Simulation summary

crystal  space group  case  measured  method  remark  result
InAuO2  P63/mmc  -  -  LAK  doubtful: it includes the strain energy of another functional's geometry  heat of formation -1.36 eV per atom
Ta5W3  R32  -  -  DFT-r2SCAN  -  mean density of states in a window of roughly ±0.2 eV centred on E_F 0.992 states/eV per atom
Ga2B2N3As  P3m1  at 6 GPa  -  mBEEF  -  mean density of states in a window of roughly ±0.2 eV centred on E_F 0.204 states/eV per atom
L12 Ni3Pt  -  -  saturation moment per atom = 0.38 μB (Cu3Au type (L1_2), ordered, annealed, ordered; extrapolated to 0 K)  DFT-r2SCAN  -  net magnetization 0.70 μB/atom
rock-salt YSe  Fm-3m  -  volume = 23.19 Å³/atom (diffraction)  DFT-r2SCAN  -  average volume per atom 23.9 A^3/atom
SbAsTe3  C2/m  -  -  B3PW91  -  calculated lowest direct bandgap 0.625 eV
ZnBaSi  P63/mmc  (10-10) in-plane biaxial strain of +2.4%, no out-of-plane cell relaxation  -  DFT-r2SCAN  -  ⟨d_NN⟩ 2.862 Å; shortest bond length from Si to its first coordination sphere 2.516 Å; maximum first-shell Si–neighbour separation r_max 2.555 Å
MgHg4S2Se3  R3m  -  -  PET-OMat-S (machine-learned potential)  -  single-crystal elastic constant C44 13.35 GPa; isotropic Poisson ratio (VRH) 0.344; longitudinal wave velocity of the polycrystalline aggregate 3.138 km s⁻¹; polycrystalline transverse sound velocity 1.532 km s⁻¹; Debye temperature from elastic constants 167.9 K